Q: What does DFT-PBEsol give for CaMg2Bi2 [P-3m1] (remark: without LO-TO splitting)?
A: The highest optical phonon frequency at Γ is 233 1/cm.

Task: estimate the SevenNet-l3i5 (machine-learned potential) result for ClRbS3 [#160] (remark: without LO-TO splitting).
Answer: highest optical phonon frequency at Γ 443 1/cm

Q: What does DFT-r2SCAN give for AuCu3-type LaPd3 (remark: without LO-TO splitting)?
A: The highest optical phonon frequency at Γ is 150 1/cm.

Task: estimate the PET-OMat-S+D3(BJ) (machine-learned potential) result for BAl2P2As [I-4m2] (remark: without LO-TO splitting).
Answer: highest optical phonon frequency at Γ 643 1/cm

Q: What does DFT-PBEsol give for AsCdK [#129] (remark: without LO-TO splitting)?
A: The highest optical phonon frequency at Γ is 176 1/cm.

Q: What does DFT-PBE give for Sc3InB [Pm-3m] (on the lattice of Sc3InN) (remark: without LO-TO splitting)?
A: The highest optical phonon frequency at Γ is 512 1/cm.

Q: What does LAK give for CdTe (cadmium(II) telluride) (+1% biaxial strain parallel to (001)) (remark: without LO-TO splitting)?
A: The highest optical phonon frequency at Γ is 129 1/cm.
In experiments on unstrained CdTe (F-43m), the highest zone-centre phonon is 141 cm⁻¹ (Raman scattering).

Task: estimate the DFT (LDA) result for Heusler ScPd2Sn [Fm-3m] (remark: without LO-TO splitting).
Answer: highest optical phonon frequency at Γ 215 1/cm

Q: What does DFT-PBEsol give for tetragonal BaO2 [I4/mmm] (-1.2% biaxial strain in the (001) plane) (remark: without LO-TO splitting)?
A: The highest optical phonon frequency at Γ is 917 1/cm.
In the lab, unstrained BaO2 (I4/mmm) shows a highest zone-centre phonon of 843 cm⁻¹ (powder, Raman).

Task: estimate the PET-OMAD-S (machine-learned potential) result for rock-salt NbC [Fm-3m] (at 6 GPa) (remark: without LO-TO splitting).
Answer: highest optical phonon frequency at Γ 545 1/cm
Measurements on NbC (Fm-3m) at ambient pressure find a zone-centre TO phonon of 17 THz (zone-centre optical mode, TO and LO not distinguished).

Task: estimate the DFT-PBEsol result for CsCl-type AlIr (remark: without LO-TO splitting).
Answer: highest optical phonon frequency at Γ 294 1/cm

Task: estimate the PET-OMAD-S (machine-learned potential) result for LaAgSb2 [P4/nmm] (at 8 GPa) (remark: without LO-TO splitting).
Answer: highest optical phonon frequency at Γ 183 1/cm
Measurements on LaAgSb2 (P4/nmm) at ambient pressure find a highest zone-centre phonon of 151 cm⁻¹ (single crystal, 295 K, Raman).

Task: estimate the DFT-PBEsol result for AlNb [#141] (remark: without LO-TO splitting).
Answer: highest optical phonon frequency at Γ 339 1/cm

Task: estimate the PET-OMAD-S (machine-learned potential) result for half-Heusler AlGeLi (remark: without LO-TO splitting).
Answer: highest optical phonon frequency at Γ 332 1/cm

Q: What does PET-OMAD-S (machine-learned potential) give for Al2As2InSb [#119] (remark: without LO-TO splitting)?
A: The highest optical phonon frequency at Γ is 344 1/cm.

Task: estimate the PET-OMAD-S (machine-learned potential) result for WAs2 (tungsten diarsenide) [#12] (remark: without LO-TO splitting).
Answer: highest optical phonon frequency at Γ 291 1/cm

Q: What does PBEsol+SOC give for Al2AsSb [#115] (remark: without LO-TO splitting)?
A: The highest optical phonon frequency at Γ is 355 1/cm.

Task: estimate the DFT-PBEsol result for AuCu3-type Sn3Y [#221] (remark: without LO-TO splitting).
Answer: highest optical phonon frequency at Γ 152 1/cm

Task: estimate the DFT-PBEsol result for GaN2Y [#115] (remark: without LO-TO splitting).
Answer: highest optical phonon frequency at Γ 601 1/cm

Q: What does DFT-PBEsol give for LiI [P63mc] (remark: without LO-TO splitting)?
A: The highest optical phonon frequency at Γ is 313 1/cm.
In the lab, LiI (Fm-3m) shows a highest zone-centre phonon of 144 cm⁻¹ (film, far-infrared transmission).

Task: estimate the PBE+D3(BJ) result for rock-salt barium monosulfide [#225] (+1.6% biaxial strain parallel to (001)) (remark: without LO-TO splitting).
Answer: highest optical phonon frequency at Γ 162 1/cm
In the lab, unstrained BaS (Fm-3m) shows a highest zone-centre phonon of 150 cm⁻¹ (infrared reflection TO mode).

Task: estimate the DFT-PBEsol result for C2SiTi [#160] (-1% biaxial strain parallel to (0001)) (remark: without LO-TO splitting).
Answer: highest optical phonon frequency at Γ 760 1/cm

Task: estimate the PET-OMat-S (machine-learned potential) result for D03 AlCu3 (remark: without LO-TO splitting).
Answer: highest optical phonon frequency at Γ 285 1/cm

Task: estimate the DFT-PBEsol result for S2TlY [#166] (with the lattice vectors of KYS2) (remark: without LO-TO splitting).
Answer: highest optical phonon frequency at Γ 264 1/cm

Task: estimate the DFT (LDA) result for AlB2-type magnesium diboride (under 5 GPa pressure) (remark: without LO-TO splitting).
Answer: highest optical phonon frequency at Γ 722 1/cm

Task: estimate the DFT-PBEsol result for zinc-blende ZnS (+2% biaxial strain parallel to (001)) (remark: without LO-TO splitting).
Answer: highest optical phonon frequency at Γ 274 1/cm
In experiments on unstrained ZnS (F-43m), the highest zone-centre phonon is 277 cm⁻¹ (Raman scattering at room temperature).

Q: What does DFT-PBEsol give for ZnGeO3 [R-3c] (remark: without LO-TO splitting)?
A: The highest optical phonon frequency at Γ is 754 1/cm.

Q: What does DFT-PBEsol give for B2 AuZn [#221] (+1% strain applied along the [111] axis) (remark: without LO-TO splitting)?
A: The highest optical phonon frequency at Γ is 146 1/cm.

Task: estimate the DFT-PBEsol result for rock-salt rubidium bromide [#225] (under 3 GPa pressure) (remark: without LO-TO splitting).
Answer: highest optical phonon frequency at Γ 119 1/cm
Experimentally, RbBr (Fm-3m) has a highest zone-centre phonon of 88 cm⁻¹ (film, far-infrared transmission).

Q: What does DFT-PBEsol give for Ti2CuAl [I4/mmm] (remark: without LO-TO splitting)?
A: The highest optical phonon frequency at Γ is 375 1/cm.

Task: estimate the GFN1-xTB (tight binding) result for α-elemental tin (+0.5% biaxial strain parallel to (001)) (remark: without LO-TO splitting).
Answer: highest optical phonon frequency at Γ 213 1/cm
Experiment gives Sn (diamond cubic (alpha-Sn), Fd-3m) a highest zone-centre phonon of 198 cm⁻¹ (film, 300 K, Raman spectroscopy).

Task: estimate the DFT-PBEsol result for antifluorite dirubidium sulfide (under 6 GPa pressure) (remark: without LO-TO splitting).
Answer: highest optical phonon frequency at Γ 215 1/cm